hexagonal InSc3
functional: r²SCAN0
spin moment of Sc: 0.46 μB
experiment: ordered moment 0.066 μB (for Sc, magnetisation)